Calculated properties

PBEsol run on CaSrSn2O6 (space group P4/mmm) finished: cell parameter a = 4.039 Å, unit-cell parameter c = 8.076 Å, density = 5.811 g/cm^3, avg. NN distance rNN = 2.182 Å, minimum distance from Sr to its nearest neighbors = 2.856 Å, longest Sr bond length in the first coordination shell = 2.879 Å
PET-OMat-S (machine-learned potential) run on Co3Cu (space group P-3m1), +1.5% biaxial strain in the (11-20) plane, other dimensions held finished: strain energy = 5.828 meV per atom, average in-plane normal stress (+ tensile, − compressive) = 5.486 GPa
LDA run on ordered Cd0.75Zn0.25Se (space group #6), +0.8% axial strain in the [100] direction finished: harmonic average of the effective mass of holes over crystal directions = 0.153 m0, strain energy = 0.380 meV per atom, σ_uniaxial (tensile > 0) = 0.596 GPa
PBEsol run on IrLaP (space group #109) finished: minimum optical phonon frequency ω_min at the Γ point (imaginary modes negative) = 82.43 cm-1
vdW-DF-cx run on CdSnO2 (space group #99), pressure: 3 GPa finished: cell volume per atom = 17.7 Å³ per atom
PBEsol+D3(BJ) run on wurtzite LiF, -2% isotropic strain within the (0001) plane finished: computed bandgap energy = 7.70 eV; vs lab value: unstrained LiF (Fm-3m): band gap = 14.2 eV (bulk)
r2SCAN run on ordered Mg0.5Zn0.5O (space group #164), +1.2% axial strain in the [11-20] direction finished: CBM effective mass = 0.34 m0
PBE run on BiInCs2BrCl5 (space group #107), -1.5% axial strain in the [001] direction finished: harmonic average of the effective mass of holes over crystal directions = 0.167 m0, strain energy = 0.895 meV per atom, σ_uniaxial (tensile > 0) = -0.450 GPa
r2SCAN+rVV10 run on ordered AlP0.5Sb0.5 (space group #160), -1% isotropic strain within the (0001) plane finished: cell volume per atom = 24.2 Å³ per atom
LDA run on ordered Ga0.5Al0.5As (space group #156) finished: Hill shear modulus = 43.13 GPa, VRH-averaged elastic modulus E = 108.4 GPa, C11 = 137.8 GPa, C12 = 48.81 GPa, C13 = 33.49 GPa
r2SCAN run on Ca2H3PO6 (space group #189), uniaxial [0001] strain of +3.6%, laterally clamped finished: CBM effective mass = 0.60 m0
PBEsol run on TiHfPb2O6 (space group #25), -1% isotropic strain within the (001) plane finished: strain energy = 1.708 meV per atom, average in-plane normal stress (+ tensile, − compressive) = -1.953 GPa
MACE-MPA-0 (machine-learned potential) run on AlIn2PSb2 (space group #44) finished: formation energy from the elements = -0.17 eV/atom
PBE run on TiSi (space group #65) finished: average DOS within approximately ±0.2 eV of the Fermi level = 0.564 states/eV per atom
revPBE run on VAlGe2 (space group #160) finished: Fermi-surface average of vF = 2.278 10⁵ m/s
PBEsol run on NiFe3O4 (space group #47), -1% isotropic strain within the (001) plane (remark: doubtful) finished: net magnetization = 1.74 μB/atom
GW (G0W0 from PBEsol) run on fluorite TiO2 (space group #225) finished: computed Eg^dir = 2.995 eV; vs lab value: TiO2 (anatase, I41/amd): smallest direct gap = 3.5 eV
LDA run on Fe2Ba3O6 (space group #139) finished: net magnetization = 0.75 μB/atom
LDA run on SnC (space group P-6m2) (remark: without LO-TO splitting) finished: highest phonon wavenumber at q = 0 (without LO–TO splitting) = 740 cm-1
LDA run on Mg2SnGeO6 (space group R3) finished: formation energy from the elements = -2.52 eV/atom
PBEsol run on Ti5CN4 (space group R-3m), +2% biaxial strain in the (0001) plane finished: cell volume per atom = 9.7 Å³ per atom
PBE run on TiZrPb2O6 (space group #25), under +1.12% shear between [100] and [001] (remark: doubtful) finished: harmonic average of the effective mass of holes over crystal directions = 0.578 m0
LDA run on A15 V3Ge (space group Pm-3n), -4.5% biaxial strain in the (001) plane finished: cell volume per atom = 12.1 Å³ per atom; vs lab value: unstrained V3Ge (Pm-3n): volume = 13.55 Å³/atom (diffraction)
LDA run on ordered GeS0.5Te0.5 (space group #166) finished: bulk modulus B0 = 66 GPa
r2SCAN run on Ni2Pt2SiGe3 (space group #6), +1% axial strain in the [001] direction finished: average DOS within approximately ±0.2 eV of the Fermi level = 0.360 states/eV per atom, strain energy = 0.660 meV per atom, σ_uniaxial (tensile > 0) = 1.373 GPa
PET-MAD-S 1.6 (machine-learned potential) run on AgPdCs2F6 (space group #225) finished: cell volume per atom = 17.2 Å³ per atom
r2SCAN run on In3Ag12Au (space group #47), +1.6% axial strain in the [010] direction finished: cell volume per atom = 18.2 Å³ per atom
PET-OMAD-S (machine-learned potential) run on RhSi (space group #14), -2.25% isotropic strain within the (001) plane finished: cell volume per atom = 12.8 Å³ per atom; vs lab value: unstrained RhSi (P21/c): volume = 13.04 Å³/atom (diffraction)
PBE run on NiCoSi4 (space group #123), -2.25% axial strain in the [100] direction finished: average DOS within approximately ±0.2 eV of the Fermi level = 0.199 states/eV per atom, strain energy = 3.897 meV per atom, σ_uniaxial (tensile > 0) = -4.058 GPa
PET-MAD-S 1.6 (machine-learned potential) run on Na6SbBi (space group #187) finished: formation energy from the elements = -0.54 eV/atom
PBE run on ordered In0.5Ga0.5As (space group #156) finished: cell volume per atom = 26.7 Å³ per atom
LDA run on Al2InSc2N5 (space group #166) finished: cell volume per atom = 10.1 Å³ per atom